niobium diselenide, freestanding sheet; PBEsol; lattice parameter a 3.418 Å; mean nearest-neighbor separation 2.585 Å; distance between the outermost atomic planes 3.341 Å; minimum first-shell distance around Nb 2.585 Å; longest center-to-vertex distance in the Nb coordination polyhedron 2.585 Å
TlInS3 in R3m, +2% biaxial strain in the (0001) plane; PBE+D3(BJ); lattice parameter a 3.956 Å; c lattice constant 25.27 Å; mass density 6.042 g/cm3; mean nearest-neighbor separation 2.638 Å; minimum first-shell distance around Tl 2.608 Å; longest center-to-vertex distance in the Tl coordination polyhedron 2.954 Å
RuCo2IrSi8 in Pmmm, at 12 GPa; PBEsol; lattice parameter a 3.674 Å; cell parameter along the b axis 5.717 Å; c lattice constant 7.384 Å; mass density 6.807 g/cm3; mean nearest-neighbor separation 2.277 Å; average Ir-site bond length (8 nearest neighbors) 2.424 Å
Nb5V2C3N4 in Imm2, -1.2% biaxial strain in the (001) plane; PBEsol; lattice parameter a 3.033 Å; cell parameter along the b axis 4.276 Å; c lattice constant 21.69 Å; mass density 7.774 g/cm3; mean nearest-neighbor separation 2.113 Å; minimum first-shell distance around C 2.102 Å
IrLaSi₃ in No. 107, (001) biaxial strain, ε = -3%; r2SCAN; lattice parameter a 4.159 Å; c lattice constant 10.09 Å; mass density 7.910 g/cm3; mean nearest-neighbor separation 2.511 Å; minimum first-shell distance around Ir 2.366 Å; longest center-to-vertex distance in the Ir coordination polyhedron 2.399 Å; vs experiment: unstrained IrLaSi3 (BaNiSn3-type tetragonal, I4mm): a = 4.278, c = 9.831 Å (300 K, powder neutron diffraction)
Co₄FeDy in No. 187, (0001) biaxial strain, ε = -1%; PBEsol; lattice parameter a 4.774 Å; c lattice constant 3.931 Å; mass density 9.716 g/cm3; mean nearest-neighbor separation 2.445 Å; minimum first-shell distance around Co 2.372 Å; longest center-to-vertex distance in the Co coordination polyhedron 2.406 Å
ordered W₀.₅Mo₀.₅S₂ in No. 164, (0001) biaxial strain, ε = -2%; PBE+D3(BJ); lattice parameter a 3.088 Å; c lattice constant 24.36 Å; mass density 6.736 g/cm3; mean nearest-neighbor separation 2.391 Å; minimum first-shell distance around S 2.386 Å; longest center-to-vertex distance in the S coordination polyhedron 2.395 Å
ordered CoSi₀.₂₅Ge₀.₇₅ in No. 146, (0001) biaxial strain, ε = -1%; PBEsol; lattice parameter a 6.351 Å; c lattice constant 7.855 Å; mass density 8.747 g/cm3; mean nearest-neighbor separation 2.332 Å; minimum first-shell distance around Co 2.324 Å; longest center-to-vertex distance in the Co coordination polyhedron 2.801 Å
Ge₉SnSi₂ in No. 8; r2SCAN; lattice parameter a 14.98 Å; cell parameter along the b axis 4.016 Å; c lattice constant 9.628 Å; mass density 4.944 g/cm3; mean nearest-neighbor separation 2.441 Å; angle between the a and c axes of the conventional cell 106.0 degrees
γ-indium(III) selenide in No. 169; PBEsol; lattice parameter a 7.149 Å; c lattice constant 19.43 Å; mass density 5.406 g/cm3; mean nearest-neighbor separation 2.587 Å; vs experiment: a = 7.11, c = 19.3 Å (hexagonal); In2Se3 (orthorhombic): density 5.67 g/cm³
WSSe in Pm, -1.2% biaxial strain in the (001) plane; PBE+D3(BJ); lattice parameter a 5.498 Å; cell parameter along the b axis 3.177 Å; c lattice constant 12.57 Å; mass density 8.922 g/cm3; mean nearest-neighbor separation 2.442 Å; minimum first-shell distance around S 2.395 Å
BiTh₂N₂ in No. 139, at 4 GPa; r2SCAN; lattice parameter a 4.025 Å; c lattice constant 13.75 Å; mass density 10.45 g/cm3; mean nearest-neighbor separation 2.585 Å; minimum first-shell distance around Bi 3.650 Å; longest center-to-vertex distance in the Bi coordination polyhedron 4.025 Å; vs experiment: BiTh2N2 (I4/mmm) at ambient pressure: a = 4.075, c = 13.62 Å (X-ray diffraction); BiTh2N2 (U2N2Sb type, body-centered tetragonal, I4/mmm) at ambient pressure: density 10.3 g/cm³ (X-ray density)